At the r2SCAN+rVV10 level, SrMgP2O7 [P21] shows a volume of 12.6 A^3/atom. In the lab, SrMgP2O7 (P21/c) shows a volume of 12.72 Å³/atom (293 K, diffraction).
According to r2SCAN+rVV10, rhombohedral InF₃ [R3̄c] has a volume of 14.0 A^3/atom. As measured, InF3 (R-3c) has a volume of 15.19 Å³/atom (diffraction).